Computed values

r²SCAN predicts that fcc elemental ruthenium has a volume per atom of 13.6 Å3/atom. Experimentally, Ru (P63/mmc) has a volume of 13.57 Å³/atom (diffraction).

GGA-PBE predicts that PdSb₄ in Ccce, #68 has a volume per atom of 25.6 Å3/atom.

GGA-PBE gives ordered Ba₀.₅Sr₀.₅HfO₃ in Amm2, #38 a volume per atom of 14.6 Å3/atom.

rev-vdW-DF2 predicts that aluminum monophosphide (AlP) in P6̄m2, #187 (at 2 GPa) has a volume per atom of 16.5 Å3/atom.

MEAM (force field) predicts that FeCo₆ in Cmcm, #63 has a volume per atom of 11.7 Å3/atom.

GGA-PBEsol gives lead(II) zirconate (PbZrO₃) in Amm2, #38 a volume per atom of 14.5 Å3/atom. Experimentally, it has a volume of 14.36 Å³/atom (diffraction).

LDA predicts that ScInN2 in Pna21 has a volume per atom of 14.4 Å3/atom.

PET-OMat-S (machine-learned potential) predicts that LiFeZr₂O₆ in Amm2, #38 (remark: not the ground state) has a volume per atom of 14.3 Å3/atom.